First-principles data

* Sb2SeTe2 (R3m), Li_i⁰, 35-atom cell: DFT (LDA) theoretical width of the largest electronic gap close to E_F 0.240 eV, theoretical HOMO-LUMO energy gap ΔE_HL 0.000 eV [lab value: undoped Sb2SeTe2 (R-3m): band gap 0.34 eV (296 K, optical transmission)]